DFT results

Formula	Space group	System	Theory	Remark	Result	experiment
tetragonal LiYF₄	-	on the r2SCAN structure	HSE06 hybrid DFT	-	calculated energy gap 10.3 eV	band gap = 10.48 eV
ZrSe₃	P2₁/m	-	BLYP	it relaxed far from the starting structure	cell volume per atom 43 Å³/atom	volume = 23.89 Å³/atom (diffraction)
BiO(IO₃)	Pca2₁	-	r²SCAN0	-	formation energy from the elements -0.7 eV per atom	-
cubic AlSb	-	-	HSEsol	-	cell parameter a 6.131 Å	a = 6.136 Å (sphalerite, 298 K)
sulvanite-type Cu₃NbS₄	-	on the r2SCAN structure	LC-ωPBE	-	calculated direct gap Eg^dir 7.89 eV	-
CdI2-type TiTe₂	-	-	rev-vdW-DF2	-	formation energy from the elements -0.7 eV per atom	formation enthalpy = -50.9 kcal/mol
sulvanite Cu3VS4	P-43m	-	BLYP	the highest polar mode's	Γ-point TO mode frequency 417 cm-1	-
CaZnOS	P63mc	-	revTPSS	-	cell volume per atom 17 Å³/atom	-
orthorhombic Cu₂ZnSiS₄	-	-	vdW-DF2	-	formation energy from the elements -0.6 eV per atom	-
NaBrO₃	P2₁3	-	rev-vdW-DF2	-	formation energy from the elements -0.7 eV per atom	formation enthalpy = -342.7 kJ/mol (single crystal)
CaTaO₂N	Pmc2₁	-	rev-vdW-DF2	-	cell parameter a 7.800 Å; b lattice parameter 5.555 Å; lattice constant c 5.676 Å	-
LiSrAl₃N₄	P1̄	on the r2SCAN structure	HSE06 hybrid DFT	-	calculated direct gap Eg^dir 4.39 eV	-
orthorhombic BeSiN₂	Pna2₁	-	optB86b-vdW	-	cell parameter a 4.989 Å; b lattice parameter 5.760 Å; lattice constant c 4.692 Å	a = 4.977, b = 5.747, c = 4.674 Å (diffraction, on the paper's own axes)
Rb₅Li₆B₁₁O₂₂	C2	-	MS2	-	formation energy from the elements -2.4 eV per atom	-
EuGe2-type SrGe₂	-	-	vdW-DF2	-	calculated energy gap 0.0 eV	-
HfAg	P4/nmm	-	r²SCAN0	-	formation energy from the elements -0.1 eV per atom	-